We ran rVV10 on Sn3WS6Se2 (P3m1) and found that its calculated band gap is 0.00 eV.
We ran hybrid DFT (HSE06) on TiTa2W (Immm) and found that its calculated band gap is 0.00 eV.
When tetragonal FeCuBaYO5 (P4mm, #99) (+2% uniaxial strain along [001], other dimensions held) is calculated with hybrid DFT (HSE06) (remark: not the ground state; doubtful), the calculated band gap is 0.98 eV.
When tetragonal Al3AgAs2Se2 (P-4m2, #115) is calculated with hybrid DFT (HSE06), the calculated band gap is 2.09 eV.
We ran vdW-DF2 on rhombohedral Al2In5As4P3 (R3m, #160) and found that its calculated band gap is 0.24 eV.
As measured, AgMgSb (I-4c2) has a band gap of 0.16 eV (estimate from experiment). We ran SCAN on β-AgMgSb (P4/nmm, #129) and found that its calculated band gap is 0.00 eV.
We ran hybrid DFT (HSE06) on orthorhombic Au2RaBr6 (Immm, #71) (on the lattice of RaAu2Cl6) and found that its calculated band gap is 0.00 eV.
When tetragonal PdAg3 (I4/mmm, #139) is calculated with hybrid DFT (HSE06), the calculated band gap is 0.00 eV.
We ran DFT-PBEsol on rhombohedral Mg2SrTeO6 (R-3, #148) (at 2.5 GPa) and found that its calculated band gap is 3.11 eV.
Experimentally, CoPdO2 (R-3m) has a band gap of 0 eV (a metal, no gap). When delafossite CoPdO2 (R-3m, #166) is calculated with v2-sregTM, the calculated band gap is 0.00 eV.
When hexagonal Cu2Rb2SeTe (P-6m2, #187) is calculated with DFT-PBEsol, the calculated band gap is 0.00 eV.
When orthorhombic Hf2PbSrO6 (Imm2, #44) is calculated with DD-r²SCANH, the calculated band gap is 5.24 eV.
When orthorhombic MoV (Cmm2, #35) is calculated with DFT-PBEsol, the calculated band gap is 0.00 eV.
When hexagonal ZnNaAs (P63mc, #186) is calculated with GW (G0W0@r²SCAN) (remark: doubtful: the step to a band edge, which was taken from another method's bands, may not hold here), the calculated band gap is 0.89 eV.
We ran HSEsol+SOC on hexagonal ZnPdCa2P2 (P-6m2, #187) and found that its calculated band gap is 0.00 eV.
Measurements on unstrained CaSi2 (Cc type, tetragonal) find a band gap of 0 eV (a metal, no gap). We ran TM on hexagonal CaSi2 (P6/mmm, #191) (on the lattice of BaSi2) and found that its calculated band gap is 0.00 eV.
When Ta3CrRu4 (Im-3m) is calculated with AM05, the calculated band gap is 0.00 eV.
When cubic Al2CuTi (Fm-3m, #225) is calculated with hybrid DFT (HSE06), the calculated band gap is 0.00 eV.
We ran DFT (r2SCAN) on trigonal B6Sb5P (P31m, #157) (+1.5% shear strain between [11-20] and [0001]) and found that its calculated band gap is 0.93 eV.
We ran DFT (LDA) on tetragonal CuNaC2 (P4/mmm, #123) (+2% biaxial strain in the (110) plane, other dimensions held) and found that its calculated band gap is 1.13 eV.
We ran HLE17 on Cs2HgGeSe4 (I-42m) (-2.4% uniaxial strain along [110]) and found that its calculated band gap is 2.11 eV.
We ran HISS+SOC on tetragonal W5MoTa4 (P4/mmm, #123) and found that its calculated band gap is 0.00 eV.
Experiment gives BaAl2O4 (P63) an optical gap of 6.5 eV (roughly, at 10 K, by ultraviolet excitation spectroscopy, on a powder). When BaAl2O4 (Ama2) (+2% biaxial strain in the (001) plane, other dimensions held) is calculated with DD-RSH-CAM, the calculated band gap is 7.67 eV.
We ran HSE03 on orthorhombic CsRbO6 (Cmmm, #65) and found that its calculated band gap is 0.00 eV.